Formula  Symmetry  Case  Theory  Remark  Result  experimental value
Hg1 Mg1 S1 Se1  R3m, rhombohedral  -  r2SCAN+rVV10 and r2SCAN  -  frequency of the most intense IR-active phonon 318 cm-1; IR intensity of the most intense mode 504 km/mol; IR intensity summed over all modes 1227 km/mol; frequency of the highest polar LO mode 348 cm-1  -
Ag5 F2 S4 V1  Amm2, orthorhombic  -  r2SCAN  -  single-crystal elastic constant C11 72.3 GPa; single-crystal elastic constant C12 49.9 GPa; single-crystal elastic constant C13 45.4 GPa; single-crystal elastic constant C22 83.9 GPa; single-crystal elastic constant C23 59.5 GPa; single-crystal elastic constant C33 70.1 GPa  -
scheelite zirconium orthogermanate  -  300 K  r2SCAN  -  a-axis lattice thermal conductivity 15 W m-1 K-1; LTC along the b-axis 15 W m-1 K-1; lattice thermal conductivity κl in the c direction 9.5 W m-1 K-1  -
Hf2NbTe2  I4/mmm  -  r2SCAN  -  λ 0.38; relative contribution of the three lowest phonon branches to λ 27 %; superconducting critical temperature Tc 0.15 K; anisotropic Tc 0.18 K; Tc (McMillan) 0.18 K; Tc (Allen-Dynes) 0.19 K  -
tetragonal TlSe  I4/mcm  -  r2SCAN+rVV10  -  computed Eg^dir 0.81 eV; computed band gap with SOC 0.11 eV  smallest direct gap = 0.99 eV (in the basal plane, polarised optical measurement), band gap = 0.74 eV (298 K)
B1 Fe6 Si2  P6̄2m, hexagonal  -  r2SCAN  -  square root of the per-axis mean-square displacement (MSD) of Fe at 0 K 0.040 angstrom; square root of the per-axis mean-square displacement (MSD) of Si at 0 K 0.046 angstrom; square root of the per-axis mean-square displacement (MSD) of B at 0 K 0.061 angstrom  -
PbIF  P4/nmm  -  r2SCAN+rVV10  -  mass-specific isochoric heat capacity at 298 K 0.205 J g⁻¹ K⁻¹  -
antimony sulfide bromide (SbSBr)  Pnma, orthorhombic  hole transport  HSE06+SOC  -  maximum PF/τ at room temperature 9.2 ×10¹⁰ W/(m K² s); maximum PF/τ at 600 K 25 ×10¹⁰ W/(m K² s); maximum PF/τ at 900 K 37 ×10¹⁰ W/(m K² s)  -
Cu2 S2 Se2 Si1 Zn1  C2, monoclinic  -  r2SCAN+SOC  -  σ/τ (undoped, best-conducting axis, 900 K) 0.0042 ×10¹⁸ per Ω m s; undoped electrical conductivity over relaxation time along the second principal axis at 900 K 0.0041 ×10¹⁸ per Ω m s; undoped conductivity-to-relaxation-time ratio in the third most conductive principal direction at 900 K 0.0033 ×10¹⁸ per Ω m s  -
Ba2 F6 Sr1  Immm, orthorhombic  300 K  r2SCAN  -  phonon frequency below which 50% of the heat is carried 46 cm-1; phonon frequency below which 90% of the heat is carried 120 cm-1  -
Ag3 Se2 Ta1 Te2  Cmm2, orthorhombic  -  r2SCAN+rVV10 and r2SCAN  -  mean longitudinal optical phonon energy 18 meV  -
Ag1 La1 O7 Ta2  I4̄m2, tetragonal  -  r2SCAN  signs depend on the cell's orientation  ionic Pockels coefficient r51 -1.55 pm/V; ionic Pockels coefficient r13 -1.16 pm/V  -